r2SCAN+rVV10 predicts that NdTaO4 (space group Cmc21) (remark: 4f moments left out) has a net spin moment of 0.00 μB/atom.
Experiment gives WTe2 (6-layer polytype, Pmn21) a band gap of 0.03 eV (film, doped, 2 layers, 10 K, ARPES). r2SCAN+D4 predicts that tungsten telluride (WTe2) (space group Pnma) has a theoretical energy band gap of 0.00 eV.
Measurements on PdSn (B31, Pnma) find a band gap of 0 eV (a metal, no gap). DFT-r2SCAN predicts that PdSn (space group P63/mmc) has a theoretical energy band gap of 0.00 eV.
DFT-r2SCAN gives beryllium fluoride (BeF2) (space group I-43m) a high-frequency relative permittivity of 1.52, a lowest optical phonon frequency at Γ of 62 1/cm and a top of the phonon spectrum at Γ with the LO–TO correction applied of 954 1/cm.